trigonal Ge6SSe3Te2 (space group P3m1) | HSE06 | volume: 24.1 Å^3/atom
Zn5In2S8 (space group I-4m2), -1.6% uniaxial strain along [110] | PBEsol | calculated E_g (direct): 1.550 eV [experimental value: unstrained Zn5In2S8 (P3m1): band gap 2.88 eV (powder, diffuse reflectance)]
cubic barium strontium scandium oxide Ba2SrScO6 (space group Fm-3m), pressure: 6 GPa | SevenNet-l3i5 (machine-learned potential) | volume: 16.3 Å^3/atom
monoclinic silver copper sulfide Ag2CuS2 (space group P21/c), pressure: 16 GPa | rMS-RPBEl | density of states within about 0.2 eV of the Fermi energy: 0.336 states/eV per atom
monoclinic cobalt tin silicide CoSn2Si2 (space group C2/m) | LDA | density of states within about 0.2 eV of the Fermi energy: 0.485 states/eV per atom
Cd2HgSe3 (space group P3m1) | PET-OMAD-S (machine-learned potential) | bulk modulus B_0: 51 GPa
orthorhombic molybdenum carbide Mo2C (space group Pbcn), +0.5% biaxial strain parallel to (100) | HSE06 | density of states within about 0.4 eV of the Fermi energy: 0.422 states/eV per atom | E_strained − E_unstrained: 0.945 meV per atom | average in-plane stress (σ_xx + σ_yy)/2 (tensile > 0): 2.554 GPa
Na2AlH5 (space group P4/mmm), +1.2% biaxial strain in the (110) plane | LDA | hole effective mass m_h* harmonically averaged over directions: 0.816 m₀ | median optical transition energy: 6.587 eV | E_strained − E_unstrained: 0.370 meV per atom | average in-plane stress (σ_xx + σ_yy)/2 (tensile > 0): 0.677 GPa